First-principles data

crystal & space group & system & method & remark & result & expt. \\
\hline
ordered Sc$_{0.6}$Ga$_{0.2}$Al$_{0.2}$N & R3m & uniaxial [0001] strain of -3% & r2SCAN & - & E(ε) − E(0) 10.03 meV atom⁻¹; uniaxial normal stress (compression negative) -8.056 GPa & - \\
Al4AsP3 & Amm2 & - & PBEsol & - & harmonic mean of the directional hole effective masses 0.313 mₑ; isotropic shear modulus μ (Hill approximation) 44.35 GPa; polycrystalline Young's modulus (Hill) 113.0 GPa; ν$_{VRH}$ 0.273; empirically estimated Vickers hardness 6.697 GPa & - \\
AlOSc$_3$ & Cmmm & - & r2SCAN & - & mean density of states in a window of roughly ±0.2 eV centred on E$_F$ 0.499 states/eV per atom & - \\
rock-salt ZrN & Fm-3m & -2.4% biaxial strain in the (111) plane, other dimensions held & r2SCAN & - & computed E$_g$ 0.0 eV & unstrained ZrN (NaCl type, Fm-3m): band gap = 0 eV (a metal, no gap) \\
beta-BeO & - & - & GW (G0W0@r2SCAN) & - & computed direct gap E$_g$,dir 10.37 eV & BeO (P63mc): band gap = 10.59 eV (ground-state structure, not zinc-blende; at Γ) \\
VNb3 & P4/mmm & - & PBEsol & - & ρ$_{0λ}$ within the basal plane 4.102 10⁻¹⁶ Ω m²; ρλ figure of merit for c-axis transport 3.922 10⁻¹⁶ Ω m² & - \\
O$_6$Ra$_2$TaTl & Fm-3m & - & r2SCAN-L & - & m$_e$* 0.34 mₑ & - \\
B2 NiAl & Pm-3m & - & PBEsol+DMFT & - & long-time d-shell moment in the paramagnet (maximum over sites) 0.037 Bohr magnetons; largest instantaneous d-electron local moment 0.929 Bohr magnetons; quasiparticle mass enhancement factor m*/m$_b$ 1.153 & - \\
K3RbBr4 & Cmmm & - & r2SCAN & - & m$_e$* 0.39 mₑ & - \\
Mg2LaTaO6 & C2/m & - & PBEsol & - & B$_0$ 134 GPa & - \\
Sc4In3N7 & Immm & - & PBEsol & - & mean atomic volume 12 A^3/atom & - \\
Bi2Se2IBr & Pm & +0.8% uniaxial strain along [001] & r2SCAN+D3(BJ) & - & lowest zone-centre optic mode frequency (negative when imaginary) 38.36 cm^-1 & - \\
Zn7S3Te4 & Imm2 & +3% shear strain between [001] and [100] & PBEsol & without LO-TO splitting & highest-frequency Γ mode without LO–TO splitting 322 cm^-1 & - \\
FePt2Ni & P4/mmm & -2.25% uniaxial strain along [001], other dimensions held & HSEsol & - & mean density of states in a window of roughly ±0.2 eV centred on E$_F$ 0.299 states/eV per atom; spin polarisation in the vicinity of the Fermi level -43.76 %; maximum atom-resolved spin moment 3.709 Bohr magnetons; E(ε) − E(0) 7.131 meV atom⁻¹; uniaxial normal stress (compression negative) -7.473 GPa & - \\
β-AuSe & C2/m & +1.5% uniaxial strain along [001] & HSE06+D3(BJ) & - & mean atomic volume 22 A^3/atom & unstrained AuSe (C2/m): volume = 23.02 Å³/atom (diffraction) \\
Bi$_2$SSc$_3$ & Immm & - & HSE06 & - & ΔE$_f$ -1.2 eV per atom & - \\
AsB$_3$Bi$_3$Ga & Cm & - & PBEsol & - & longitudinal wave velocity of the polycrystalline aggregate 4.307 km/s; aggregate shear-wave velocity V$_S$ 2.594 km/s; Debye temperature Θ$_D$ from the average sound velocity 310.9 K & - \\
MoN$_3$Y & Ama2 & - & rev-vdW-DF2 & doubtful: it includes the strain energy of another functional's geometry & ΔE$_f$ -1.1 eV per atom & - \\
C$_2$Ga$_2$Mn$_3$V & P3m1 & - & HSE06 & - & computed E$_g$ 0.0 eV & - \\
GeHfNZr & P-6m2 & - & LDA & - & mean density of states in a window of roughly ±0.2 eV centred on E$_F$ 0.390 states/eV per atom & - \\
Au$_4$SbSn & C2/m & - & HSE06 & - & ΔE$_f$ 0.0 eV per atom & - \\
ordered SnGe$_{1.5}$Si$_{0.5}$N$_4$ & R3m & uniaxial [0001] strain of +1.5% & r2SCAN & doubtful: two programs disagree under PBEsol & c-axis lattice thermal conductivity at 300 K 8.864 W/(m·K) & - \\
Br$_2$Hf$_2$HgI$_2$ & C2/m & fixed Ti$_2$HgI$_2$Br$_2$ cell & HSE06 & doubtful: it relaxed to a cell whose proportions differ from the given one's by over 8% & computed direct gap E$_g$,dir 1.293 eV & - \\
FeRh$_4$RuTi$_6$ & I4/mmm & - & PBEsol & - & mean atomic volume 14 A^3/atom & - \\
ordered Ga$_{0.25}$Al$_{0.75}$P$_{0.5}$As$_{0.5}$ & R3m & - & SevenNet-0 (machine-learned potential) & - & mean atomic volume 22 A^3/atom & - \\
N$_4$Ti$_3$W & Pmm2 & - & MACE-MPA-0 (machine-learned potential) & - & lowest zone-centre optic mode frequency (negative when imaginary) 159.5 cm^-1 & - \\
BeGeN$_2$ & I-42d & - & r2SCAN & - & length of lattice vector a 4.177 Å; unit-cell parameter c 8.429 Å; ρ 4.952 g/cc; mean NN distance 1.794 Å & - \\
La$_2$NO$_3$Pd$_2$ & Fmmm & fixed La$_2$Ni$_2$O$_3$N cell & PBEsol+DMFT & - & long-time d-shell moment in the paramagnet (maximum over sites) 0.081 Bohr magnetons; largest instantaneous d-electron local moment 0.939 Bohr magnetons; quasiparticle mass enhancement factor m*/m$_b$ 1.159 & - \\
AlAs$_2$In$_2$Sb & I-4m2 & - & vdW-DF-cx & doubtful: it includes the strain energy of another functional's geometry & ΔE$_f$ -0.2 eV per atom & - \\
ScTe & P6$_3$/mmc & (0001) in-plane biaxial strain of +0.8% & r2SCAN & - & length of lattice vector a 4.164 Å; unit-cell parameter c 13.63 Å; ρ 5.597 g/cc; mean NN distance 2.925 Å; d$_{min}$(Te–first shell) 2.903 Å; longest Te bond length in the first coordination shell 2.992 Å & unstrained ScTe (P63/mmc): a = 4.097, c = 13.602 Å (293 K, diffraction); unstrained ScTe (hexagonal, P63/mmc): density = 5.65 g/cm³ (298 K) \\
AsB$_6$P$_2$Sb$_3$ & P3m1 & - & TASK & - & computed E$_g$ 0.4 eV & - \\
MgNSr$_2$Zn & P4/mmm & - & PBEsol & - & ρ$_{0λ}$ within the basal plane 17.90 10⁻¹⁶ Ω m²; ρλ figure of merit for c-axis transport 19.55 10⁻¹⁶ Ω m²; ν$_{VRH}$ 0.248; longitudinal wave velocity of the polycrystalline aggregate 4.574 km/s; aggregate shear-wave velocity V$_S$ 2.647 km/s; Debye temperature Θ$_D$ from the average sound velocity 306.1 K & - \\